DFT results

| formula | space group | system | theory | result |
|---|---|---|---|---|
| Cu2InAlTe4 | I-42m | (102) surface | r2SCAN+rVV10 | γ_surf 0.50 J m-2 |
| Hf3Co2Si3 | Cmcm | - | r2SCAN | volume 15.0 Å³/atom |
| ilmenite-type ZnTiO3 | R-3 | ion: Mn2+ | a hybrid's calculation of manganese's light (HSE06 ΔSCF on r2SCAN+U's structure, scaled to measurement) | Mn²⁺ emission energy 1.75 eV |
| KBa4Hf5N10 | P4/n | - | r2SCAN | modulus of rigidity 40 GPa; E 106 GPa |